Calculated properties

tetragonal Ag4CuAuV2Te8 (I-4m2) by PET-OMat-S (machine-learned potential) => ΔH_f -0.19 eV/atom
tetragonal TaMoRu5Co (I4mm) by SevenNet-0 (machine-learned potential) => ΔH_f -0.10 eV/atom
HgZn5Se2Te4 (P3) by WC (remark: doubtful: it includes the strain energy of another functional's geometry) => ΔH_f -0.33 eV/atom
quartz-type germanium dioxide by r2SCAN+D3(BJ) => ΔH_f -1.78 eV/atom; vs expt.: formation enthalpy = -550 kJ/mol (298 K, thermochemical tables)